Computed values

PW91 gives B2 NiAl (Pm-3m) a density of states within about 0.2 eV of the Fermi level of 0.411 states/eV per atom and a mean Fermi velocity of 7.391 10⁵ m/s.

r²SCAN+D3(BJ)-ATM gives K2S3 (Cmc2_1) ((001) in-plane biaxial strain of +3%, no out-of-plane cell relaxation) a lowest optical phonon at the zone centre (negative if imaginary) of 61.52 cm⁻¹, a mean electronic relative permittivity of 3.629 and a long-wavelength refractive index (mean over directions) of 1.905.

PET-OMAD-S (machine-learned potential) predicts that Mg4SSeTe2 (Pm) has a volume of 28 Å³/atom.

PET-OMat-S+D3(BJ) (machine-learned potential) gives CdSiMoO6 (P312) a lowest optical phonon at the zone centre (negative if imaginary) of 94.67 cm⁻¹.

HSEsol gives Y3Sc4N7 (R-3m) (R-3m order with 43% unlike pairs) (remark: doubtful: it includes the strain energy of another functional's geometry) an energy relative to the R3m order of -1.526 meV/atom.

PBEsol predicts that Li3Bi (P6_3/mmc) has an elastic constant C33 of 67.71 GPa, an elastic constant C44 of 14.09 GPa, a Poisson's ratio (Hill average) of 0.162, a longitudinal speed of sound in a polycrystal of 3.415 km/s, a transverse speed of sound in a polycrystal of 2.169 km/s and an elastic Debye temperature of 257.6 K.

r²SCAN predicts that K2Zn6O7 (P42/mnm) (-0.8% biaxial strain in the (001) plane) (remark: doubtful) has a hole mass (harmonic mean over directions) of 1.424 m_e.

r²SCAN+rVV10 predicts that ZrHf2SSe5 (P3m1) (+1% uniaxial strain along [0001]) has a volume of 25 Å³/atom.

PBEsol gives zinc-blende HgSe (F-43m) ((001) plane strained biaxially by +2.4%) a volume of 29 Å³/atom. Experimentally, unstrained HgSe (F-43m) has a volume of 28.07 Å³/atom (diffraction).

r²SCAN predicts that TaW2N3 (I4/mmm) has a calculated band gap of 0.0 eV.

PBE+D3(BJ) predicts that monoclinic TaTe2 (C2/m) (uniaxial [100] strain of +2%) has a lattice constant a of 14.79 Å, a lattice constant b of 3.586 Å, a lattice constant c of 9.239 Å, a density of 9.462 g/cm³, a mean distance to the nearest neighbour of 2.742 Å and a shortest distance from Ta to its first shell of neighbours of 2.672 Å. Experimentally, TaTe2 (C2/m) has a = 14.76, b = 3.63, c = 9.32 Å (X-ray diffraction at room temperature, on the paper's own axes). Experimentally, unstrained TaTe2 (C2/m) has a density of 9.4 g/cm³.

PBE predicts that ordered TiSi0.75Ge0.25 (P2/m) (under 10 GPa pressure) has a volume of 14 Å³/atom.

PET-OMat-S (machine-learned potential) predicts that Zn5STe4 (R3m) has a bulk modulus of 45 GPa.

LDA gives SnSb (P-6m2) (cell parameters taken from PbSb) a density of states within about 0.2 eV of the Fermi level of 0.582 states/eV per atom.

r²SCAN predicts that Cu3Sn (P63/mmc) (+3% uniaxial strain along [1-100]) (remark: doubtful: the k-mesh, or the interpolation on it, may be too coarse; without LO-TO splitting) has a highest zone-center phonon of 224 cm-1.

PBE predicts that Sr2MgB2O6 (C2/m) ((010) plane strained biaxially by +0.75%) has a longest distance from O to its first shell of neighbours of 1.399 Å and a strain normal to the (010) plane of -0.292 %.